Simulation summary

Crystal & Symmetry & System & Method & Remark & Enthalpy of formation [eV per atom] & expt. \\
\hline
Pb3SnSi4C5Ge3 & #6 & - & LDA & doubtful: it includes the strain energy of another functional's geometry & 0.69 & - \\
InAlSc4YN7 & #8 & - & PBE & doubtful: it includes the strain energy of another functional's geometry & -1.39 & - \\
Al5GaN6 & P31m & - & LDA & doubtful: it includes the strain energy of another functional's geometry & -1.76 & - \\
NiIrSi2 & #31 & - & PBE & - & -0.62 & - \\
InAl3N4 & #47 & - & MACE-MPA-0+D3(BJ) (machine-learned potential) & - & -0.88 & - \\
rosiaite (PbSb2O6) & - & - & r2SCAN & - & -1.63 & - \\
olivine-type Al2MgS4 & - & - & r2SCAN & doubtful: it includes the strain energy of another functional's geometry & -1.41 & - \\
RhZn5Ti2 & #139 & - & PBEsol & - & -0.26 & - \\
AgMg & #221 & - & r2SCAN+D3(BJ) & doubtful: it includes the strain energy of another functional's geometry & -0.23 & formation enthalpy -37.6 kJ/mol, or -0.195 eV/atom (B2) \\
NiSi2 & #225 & - & PBE & - & -0.35 & formation enthalpy -85.8 kJ/mol, or -0.296 eV/atom \\
RuNi3GeSi & #31 & - & r2SCAN & - & -0.37 & - \\
SnAgLi2 & #225 & - & rSCAN & doubtful: it includes the strain energy of another functional's geometry & -0.26 & - \\
TiZrSi2 & #11 & - & LDA & doubtful: it includes the strain energy of another functional's geometry & -0.88 & - \\
SnPtS4 & P2/m & - & PET-MAD-S 1.6+D3(BJ) (machine-learned potential) & - & -0.57 & - \\
Y2CaSe4 & #10 & - & revPBE & doubtful: it includes the strain energy of another functional's geometry & -1.88 & - \\
Zn2CuNaH6 & #225 & - & PBE & - & 0.33 & - \\
Mn2SbPSe6 & R3 & - & MACE-MPA-0 (machine-learned potential) & doubtful: it includes the strain energy of another functional's geometry & -0.28 & - \\
ZnBi2Te4 & R-3m & - & MACE-MPA-0 (machine-learned potential) & doubtful: it includes the strain energy of another functional's geometry & -0.25 & - \\
V2TaC3 & #71 & - & PET-MAD-S 1.6 (machine-learned potential) & - & -0.62 & - \\
Ti2WGe6 & C222 & - & PET-MAD-S 1.6 (machine-learned potential) & - & -0.22 & - \\
WNbS2Se2 & #187 & - & r2SCAN+D3(BJ) & - & -0.95 & - \\
InAl5Y2 & #139 & - & PET-MAD-S 1.6 (machine-learned potential) & - & -0.43 & - \\
Li4Zn4As3P & P-43m & - & SCAN & - & -0.58 & - \\
Ga8PAs7 & #8 & - & MACE-MPA-0 (machine-learned potential) & - & -0.36 & - \\
TiZrN2 & #123 & - & PBEsol & - & -1.89 & - \\
TaZr2ScO8 & #82 & - & PBE & - & -3.27 & - \\
SnNbS2Se2 & #6 & 2D form, 1-layer-thick film & PBE+D3(BJ) & - & -0.56 & - \\
CsSrICl2 & P4mm & - & PBEsol & doubtful: it includes the strain energy of another functional's geometry & -2.16 & - \\
GaBAl6P8 & #1 & - & PBEsol & - & -0.45 & - \\
hexagonal Na3Bi & P63/mmc & - & PBEsol & - & -0.30 & formation enthalpy -180 kJ/mol (powder, experimental enthalpy quoted from thermochemical tables) \\
Janus PtSSe & - & - & r2SCAN & doubtful: it includes the strain energy of another functional's geometry & -0.41 & - \\
NaLi2S3 & Amm2 & - & PBE & doubtful: it includes the strain energy of another functional's geometry & -0.85 & - \\